Simulation summary

Compound & Symmetry & Method & Result & measured \\
\hline
C15H14O7 & P2_1 & hybrid DFT (HSE06) & calculated direct band gap 4.44 eV; calculated band gap including spin-orbit coupling 4.44 eV & - \\
TaON & I41md & hybrid DFT (HSE06) & calculated direct band gap 3.07 eV; calculated band gap including spin-orbit coupling 2.64 eV; calculated direct gap Eg,dir with spin-orbit coupling included 3.04 eV & TaON (C2/m): smallest direct gap = 2.59 eV (powder, optical); TaON (P21/c): band gap = 2.4 eV (powder, metal-loaded photocatalyst) \\